We ran DFT-PBE on tungsten molybdenum vanadium selenide (WMo2VSe8) (P-6m2) (+0.5% isotropic strain within the (0001) plane) and found that its electronic density of states near the Fermi level (within about 0.4 eV) is 0.152 states/eV per atom, its electron spin polarization in an energy window around EF is -26.38 % and its highest spin magnetic moment among all atomic sites is 1.136 μ_B.

When BiSbTe3 (alloy, R-3m) is measured, the highest zone-centre phonon is 155.5 cm⁻¹ (Raman). We ran PBE+D3(BJ) on BiSbTe3 (R3m) (remark: without LO-TO splitting) and found that its highest-frequency Γ mode without LO–TO splitting is 159 cm-1.

We ran PBEsol+U on magnesium cadmium zinc oxide (MgCd3Zn2O6) (Cm) (+0.8% isotropic strain within the (001) plane) and found that its computed direct gap Eg,dir is 0.434 eV.

We ran DFT-PBEsol on TiSiC2 (P63mc) (-3% biaxial strain in the (0001) plane, other dimensions held) and found that its average nearest-neighbor distance ⟨dNN⟩ is 1.880 Å, its smallest first-neighbour distance of titanium is 1.934 Å and its largest Ti–ligand distance in the first coordination shell is 2.067 Å.

When α-LiMgP (uniaxially strained by +1% along [110]) is calculated with DFT-PBEsol (remark: without LO-TO splitting), the highest-frequency Γ mode without LO–TO splitting is 348 cm-1.

We ran DFT-r2SCAN on Ge3SnS2Te2 (P4/mmm) (at 1.5 GPa) and found that its V/N is 24 Å³/atom.

We ran MS2 on bismuth aluminum oxide (BiAlO3) (P4mm) and found that its computed direct gap Eg,dir is 2.459 eV.

We ran DFT (LDA) on OsSbSe (P21/c) (+2.4% isotropic strain within the (001) plane) and found that its computed energy band gap is 1.0 eV.

We ran GFN1-xTB (tight binding) on ordered Sn0.25Si0.25Ge0.5 (P3m1) (ordered, space group P3m1, 100% unlike pairs) and found that its V/N is 25 Å³/atom.

When NaLiAs2Se4 (Cm) (+2% uniaxial strain along [010], other dimensions held) is calculated with DFT-PBEsol, the strain-induced change in total energy is 2.407 meV per atom and the σ (uniaxial, tension positive) is 1.826 GPa.

We ran rev-vdW-DF2 on BiSbSeTe2 (C2/m) (under biaxial strain of +1.6% in the (100) plane, other dimensions fixed) and found that its strain-induced change in total energy is 4.140 meV per atom and its mean in-plane stress (negative in compression) is 1.416 GPa.

When strontium lead zirconium oxide (SrPbZr2O6) (Pmm2) is calculated with MACE-MPA-0+D3(BJ) (machine-learned potential), the Hill-averaged shear modulus GH is 56.24 GPa, the isotropic Young's modulus in the Voigt–Reuss–Hill (VRH) scheme is 148.5 GPa, the Poisson's ratio (Voigt–Reuss–Hill average) is 0.320, the polycrystalline longitudinal elastic wave velocity vl is 5.743 km/s, the vt (polycrystal) is 2.954 km/s and the Debye temperature derived from elastic moduli is 401.4 K.

We ran DFT-PBE on CrTaO4 (Cmmm) (on the lattice of CrVO4) and found that its net magnetization is 0.5 μB/atom.

We ran WC on intermetallic Ga2Cu (P4/mmm) (remark: doubtful) and found that its average vF is 10.63 10⁵ m/s.

When Pd5Ge2 (R-3m) is calculated with MACE-MPA-0 (machine-learned potential), the lowest zone-center optical phonon frequency (negative if imaginary) is 70.55 cm-1.

We ran DFT (LDA) on Ge4SnC3 (P3m1) (+1.5% isotropic strain within the (0001) plane) and found that its V/N is 15 Å³/atom.